First-principles data

Within PET-OMat-S (machine-learned potential), Pd$_3$Pt$_3$Al$_8$ (space group P2/m) is found to have an isotropic shear modulus μ (Hill approximation) of 34.49 GPa, an aggregate Young's modulus Y (VRH) of 92.68 GPa, a Poisson's ratio ν$_H$ in the Hill approximation of 0.344, a longitudinal wave speed c$_L$ in a polycrystal of 4.255 km s⁻¹, an aggregate shear-wave velocity V$_S$ of 2.078 km s⁻¹ and a θ$_D$ from the mean sound velocity of 272.2 K.

Within WC, TiPt (space group R-3m) (remark: doubtful: it includes the strain energy of another functional's geometry) is found to have a relative energy vs. the Pmma polymorph of 358.6 meV per atom.

Nb$_2$AlSn$_3$ (space group Fdd2) was studied in HSE06, where its E$_{form}$ equals -0.1 eV per atom.

Hg2Zn3SSe4 (space group R3m) was studied in PET-MAD-S 1.6 (machine-learned potential), where its E$_{form}$ equals -0.6 eV per atom.

PBr2 (space group P-1) was studied in vdW-DF-C09, where its directionally averaged hole effective mass (harmonic mean) equals 1.031 m_e.

Within SevenNet-0 (machine-learned potential), Co$_8$TiMn$_3$Ga$_4$ (space group Pm-3m) is found to have a longitudinal wave speed c$_L$ in a polycrystal of 5.222 km s⁻¹, an aggregate shear-wave velocity V$_S$ of 2.433 km s⁻¹ and a θ$_D$ from the mean sound velocity of 357.7 K.

Within HSE06, NbRh$_7$ (space group Fm-3m) is found to have a calculated energy gap of 0.0 eV.

Within PET-MAD-S 1.6 (machine-learned potential), PbSnO3 (space group Fd-3m) (at 4 GPa) is found to have a volume of 15 Å3/atom. When PbSnO3 (Fd-3m) at ambient pressure is measured, the volume is 15.39 Å³/atom (diffraction).

Be2Ge (space group Fm-3m) was studied in LDA, where its volume equals 12 Å3/atom.

Within PBEsol, Co3N (space group P6322) (+0.8% biaxial strain in the (10-10) plane) is found to have a calculated energy gap of 0.0 eV.

Within SevenNet-0 (machine-learned potential), MgZrF$_6$ (space group P4/mmm) (+1.6% biaxial strain in the (001) plane) is found to have a volume of 18 Å3/atom.

Within BEEF-vdW, Sc$_4$N$_2$Se$_3$ (space group C2/m) is found to have an E$_{form}$ of -1.7 eV per atom.

Lu$_2$Zr$_2$S$_7$ (space group Fd-3m) was studied in PBEsol (remark: doubtful: the gap is so narrow that the bands may be inverted), where its directionally averaged hole effective mass (harmonic mean) equals 0.243 m_e.

Within TPSS, Ta2Se (space group P4/nmm) (-3% biaxial strain in the (001) plane) is found to have a calculated energy gap of 0.0 eV. As measured, unstrained Ta2Se (P4/nmm) has a band gap of 0 eV (a metal, no gap).

Within MACE-MPA-0 (machine-learned potential), PdNiCuSn (space group Pmmm) (+2.4% shear strain between [001] and [010]) is found to have an elastic strain energy of 1.522 meV per atom and a shearing stress of 1.400 GPa.

Within mBEEF, Bi$_2$Te$_3$ (space group P-3m1) (+1% biaxial strain in the (0001) plane) is found to have a conduction-band effective mass of 0.13 m_e. Measurements on unstrained Bi2Te3 (tetradymite, R-3m) find an electron mass of 0.58 m_e (density-of-states).

Within PBEsol, AuCu$_5$Sn$_2$ (space group Pmm2) is found to have an E$_{form}$ of 0.0 eV per atom.

Within HSE06, NbPd (space group P4/nmm) is found to have a lowest optical-branch frequency at the BZ center (negative for an imaginary mode) of 142.2 cm^-1.

Within LDA, SnAl$_2$C (space group R-3m) (on the lattice of GaAl2C) is found to have a D(E) averaged from about 0.2 eV below to about 0.2 eV above E$_F$ of 0.209 states/eV per atom and a Fermi-surface average of v$_F$ of 11.17 10⁵ m/s.

Within HSE06, Ti$_4$Ir$_2$Si$_3$Ge (space group Immm) is found to have a calculated energy gap of 0.0 eV.

FeGe<sub>2</sub>MnZr (space group I-4m2) (+3% biaxial strain in the (110) plane) was studied in PBEsol, where its length of lattice vector a equals 3.766 angstrom, its c-axis length equals 10.85 angstrom, its mass per unit volume equals 7.502 g/cm3, its nearest-neighbor distance averaged over all atoms equals 2.488 angstrom, its shortest Fe nearest-neighbour distance equals 2.391 angstrom and its longest center-to-vertex distance in the Fe coordination polyhedron equals 2.727 angstrom.

Within r2SCAN, Na$_2$CuSbS$_4$ (space group Amm2) (-1.5% biaxial strain in the (001) plane) is found to have a longest center-to-vertex distance in the Cu coordination polyhedron of 2.429 angstrom and an ε$_{zz}$ (z normal to the (001) plane) of 2.031 %.

SeOH$_2$ (space group Pca2$_1$) (at 1.5 GPa) was studied in HSE06+D3, where its volume equals 12 Å3/atom.

Within SG4, Sn$_5$Ge$_{10}$C (space group P3m1) is found to have a volume of 25 Å3/atom.